DFT results

Compound & Space group & expt. & Method & K$_{0}$ [GPa] \\
\hline
Se & Pm-3m & Se (P3121): bulk modulus = 7.9 GPa (298 K, isothermal, crystalline) & r2SCAN & 77 \\
ordered Cd$_{0.25}$Zn$_{0.75}$S & P3m1, #156 & - & Stillinger-Weber (force field) & 81 \\
IrMo$_{2}$ZrSi$_{4}$ & Pm, #6 & - & PET-OMat-S (machine-learned potential) & 184 \\
Pd$_{3}$ZrSi$_{3}$Ge & Pm, #6 & - & PET-MAD-S 1.6 (machine-learned potential) & 125 \\
SrSi2 & P-3m1 & SrSi2 (SrSi2 type, P4332): bulk modulus = 50.3 GPa & PET-OMat-S (machine-learned potential) & 54 \\
WPbSe$_{4}$ & I4$_{1}$/a, #88 & - & PET-OMAD-S (machine-learned potential) & 37 \\
Al$_{2}$W$_{3}$Ta$_{3}$C$_{4}$ & P$\bar{3}$m1, #164 & - & PET-OMat-S (machine-learned potential) & 223 \\
Pd$_{6}$FeMn & Fm$\bar{3}$m, #225 & - & PBE & 161 \\
InAgAu$_{3}$ & P3m1, #156 & - & LDA & 129 \\
ordered Ge$_{0.25}$Si$_{0.75}$O$_{2}$ & C2, #5 & - & PET-OMat-S (machine-learned potential) & 16 \\
L12 Al$_{3}$Sc & - & bulk modulus = 91.5 GPa (L12 ordered cubic, 298 K) & r2SCAN+SOC & 94 \\
NiPt$_{2}$Co & P3m1, #156 & - & PET-OMat-S (machine-learned potential) & 214 \\
CsCl-type LuMg & - & - & PBE & 45 \\
Ni$_{3}$IrSi$_{8}$ & Cmmm, #65 & - & MACE-MPA-0 (machine-learned potential) & 163 \\
Sn$_{3}$Si$_{2}$GeSe$_{12}$ & P1, #1 & - & SevenNet-0 (machine-learned potential) & 18 \\
Hf2VTiN4 & Cmmm & - & PET-OMat-S (machine-learned potential) & 246 \\
Al$_{2}$CoTi & R$\bar{3}$m, #166 & - & PET-OMat-S (machine-learned potential) & 114 \\
Zn4ZrSb2As2 & P4/mmm & - & PBEsol & 70 \\
ordered Ta$_{0.25}$Nb$_{0.75}$P & Pm, #6 & - & MACE-MPA-0 (machine-learned potential) & 73 \\
Hf2Zr3N5 & I4/mmm & - & PET-OMat-S (machine-learned potential) & 243 \\
ordered PtGe$_{0.25}$Si$_{0.75}$ & Pm, #6 & - & MACE-MPA-0 (machine-learned potential) & 182 \\
rock-salt SnSb & Fm-3m & - & PET-OMat-S (machine-learned potential) & 48 \\
ordered Hg$_{0.5}$Zn$_{0.5}$Se & P6$_{3}$mc, #186 & - & SevenNet-l3i5+D3(BJ) (machine-learned potential) & 52 \\
MgY4ScRu2 & R-3m & - & PET-OMat-S (machine-learned potential) & 69 \\
LiZrNbAg & Pmm2 & - & PBE & 87 \\
rocksalt InN & - & bulk modulus = 170 GPa (rocksalt) & PBEsol & 179 \\
CoPtAl & F-43m & - & SevenNet-0 (machine-learned potential) & 131 \\
HgZn3Se2Te2 & Pmm2 & - & PET-MAD-S 1.6+D3(BJ) (machine-learned potential) & 53 \\
Ge$_{3}$STe$_{2}$ & I4/mmm, #139 & - & LDA & 61 \\
RuCoSi$_{2}$ & P4/mmm, #123 & - & PET-OMat-S (machine-learned potential) & 223 \\
Al$_{2}$Ga$_{2}$InP$_{5}$ & Imm2, #44 & - & SevenNet-l3i5 (machine-learned potential) & 71 \\
ordered Hf$_{0.6}$Zr$_{0.4}$Se$_{2}$ & P$\bar{3}$m1, #164 & - & PBE+D3(BJ) & 37 \\